Computed values

We ran hybrid DFT (HSE06) on rhombohedral SbScO3 [R3m] and found that its enthalpy of formation is -2.45 eV atom⁻¹. We ran DFT (PBEsol) on rhombohedral CsLuSeTe [R3m] and found that its single-crystal elastic constant C13 is 21.61 GPa, its single-crystal elastic constant C33 is 71.08 GPa, its single-crystal elastic constant C44 is 23.32 GPa, its polycrystalline Poisson's ratio ν (Hill average) is 0.246, its longitudinal acoustic velocity (polycrystalline average) is 3.138 km/s and its polycrystalline shear wave velocity is 1.821 km/s. When In5Ga2As7 [R3m] is calculated with hybrid DFT (HSE06), the theoretical band gap is 0.38 eV. When monoclinic Y5Ge2O12 [C2/m] is calculated with DFT (PBEsol) (remark: without LO-TO splitting), the highest phonon wavenumber at q = 0 (without LO–TO splitting) is 666 cm-1. We ran DFT (PBEsol) on monoclinic Y6C2NO3 [C2/m] (remark: without LO-TO splitting) and found that its highest phonon wavenumber at q = 0 (without LO–TO splitting) is 555 cm-1. When trigonal ordered In0.5Ga1.5Sb [P-3m1] is calculated with SevenNet-l3i5 (machine-learned potential), the bulk elastic modulus is 36 GPa. We ran DFT (PBEsol) on ZnNiGaAl [P4mm] (remark: without LO-TO splitting) and found that its highest phonon wavenumber at q = 0 (without LO–TO splitting) is 359 cm-1. When BaSrPd2Si2Ge4 [Amm2] is calculated with DFT (PBEsol), the enthalpy of formation is -0.61 eV atom⁻¹. We ran hybrid DFT (HSE06) on La3AlS6 [P3m1] and found that its theoretical lowest direct band-gap energy E_dir is 1.841 eV and its hole eff. mass (directional harmonic avg.) is 0.509 m_e. Experiment gives BeTe (zinc blende (B3), F-43m) a bulk modulus of 66.8 GPa (powder, 300 K). We ran PET-OMAD-S (machine-learned potential) on tetragonal beryllium telluride [P42/mnm] and found that its bulk elastic modulus is 53 GPa. When hafnon (hafnium(IV) silicate) (-3% equibiaxial strain in (001)) is calculated with PET-OMat-S+D3(BJ) (machine-learned potential), the E(ε) − E(0) is 27.01 meV atom⁻¹ and the average in-plane normal stress (+ tensile, − compressive) is -14.01 GPa. When tetragonal Al3NAs2 [I-4m2] (at p = 8 GPa) is calculated with LAK, the theoretical band gap is 0.94 eV. When monoclinic Mg2Hg4Se5S [Cm] (+1.5% equibiaxial strain in (100)) is calculated with SevenNet-l3i5 (machine-learned potential), the E(ε) − E(0) is 2.386 meV atom⁻¹ and the average in-plane normal stress (+ tensile, − compressive) is 0.879 GPa. We ran optB88-vdW on orthorhombic LaCuC2 [Cmcm] and found that its DOS within ~0.2 eV of EF is 0.192 states/eV per atom. We ran HISS on tetragonal Al3N2P [I-4m2] and found that its theoretical band gap is 1.43 eV. When tetragonal MgLa2Y [P4mm] is calculated with TPSS, the DOS within ~0.2 eV of EF is 1.313 states/eV per atom and the mean magnitude of the group velocity on the Fermi surface is 2.691 10⁵ m/s. We ran PET-OMat-S (machine-learned potential) on orthorhombic ordered Sn0.5Ge0.5 [Pmma] (at p = 4 GPa) and found that its average volume per atom is 27.9 Å³ per atom. We ran DFT (r2SCAN) on trigonal NbTiAl10 [P312] and found that its DOS within ~0.4 eV of EF is 0.591 states/eV per atom. When Li2SnGeBr6 [R3] is calculated with DFT (r2SCAN), the polycrystalline shear modulus in the Voigt-Reuss-Hill approximation is 5.33 GPa, the VRH-averaged elastic modulus E is 13.72 GPa, the single-crystal elastic constant C11 is 20.89 GPa, the single-crystal elastic constant C12 is 9.70 GPa, the single-crystal elastic constant C13 is 4.74 GPa and the single-crystal elastic constant C33 is 17.53 GPa. When rhombohedral IrCo4 [R-3m] is calculated with DFT (r2SCAN), the net spin moment is 1.66 μB/atom. When YCd2AsO6 [R3] is calculated with r2SCAN+rVV10, the average volume per atom is 12.0 Å³ per atom. We ran MACE-MPA-0 (machine-learned potential) on rhombohedral BaZnNiGa [R3m] and found that its polycrystalline shear modulus in the Voigt-Reuss-Hill approximation is 15.51 GPa, its VRH-averaged elastic modulus E is 41.98 GPa, its single-crystal elastic constant C11 is 100.9 GPa, its single-crystal elastic constant C12 is 50.98 GPa, its single-crystal elastic constant C13 is 17.00 GPa and its single-crystal elastic constant C33 is 73.23 GPa. When LiVF6 [Fm-3m] is calculated with PBE0, the theoretical band gap is 5.63 eV. We ran PET-MAD-S 1.6 (machine-learned potential) on orthorhombic InGaBP3 [Imm2] (remark: without LO-TO splitting) and found that its highest phonon wavenumber at q = 0 (without LO–TO splitting) is 647 cm-1. When tetragonal VHfCN [I-4m2] (keeping the TiHfCN lattice) is calculated with hybrid DFT (HSE06), the theoretical band gap is 0.00 eV. When triclinic CoSnCl5F [P1] is calculated with DFT (PBEsol), the enthalpy of formation is -0.98 eV atom⁻¹. We ran BEEF-vdW on CaSb2S4 [R-3m] and found that its enthalpy of formation is -0.83 eV atom⁻¹. Experiment gives VAu4 (I4/m) an ordered moment of 1 μB (for V, pulsed-field magnetization). When tetragonal VAu4 [I4/m] is calculated with BEEF-vdW (remark: not the ground state), the DOS within ~0.2 eV of EF is 0.986 states/eV per atom, the spin polarization P close to the Fermi level is 63.61 % and the largest on-site spin moment is 2.243 Bohr magnetons. When trigonal MoCl6 [P-31m] is calculated with optB86b-vdW (remark: without LO-TO splitting), the highest phonon wavenumber at q = 0 (without LO–TO splitting) is 376 cm-1. We ran r2SCAN+SOC on triclinic Cu2ScInS3Te [P1] and found that its effective mass of electrons is 0.34 m_e. When cubic VRu2Zn [Fm-3m] (at p = 10 GPa) is calculated with DFT (PBEsol), the average volume per atom is 12.6 Å³ per atom. When tetragonal Hf2N2S [I4/mmm] is calculated with AM05, the average volume per atom is 19.6 Å³ per atom.